Computed values

Experimentally, unstrained Ti (P63/mmc) has a volume of 17.64 Å³/atom (diffraction). r²SCAN predicts that α-Ti (#194) (ε_[1$\bar{1}$00] = -2.4%, uniaxial) has an atomic volume of 17 A^3/atom.
LDA gives CuNb$_3$ (#223) an atomic volume of 16 A^3/atom.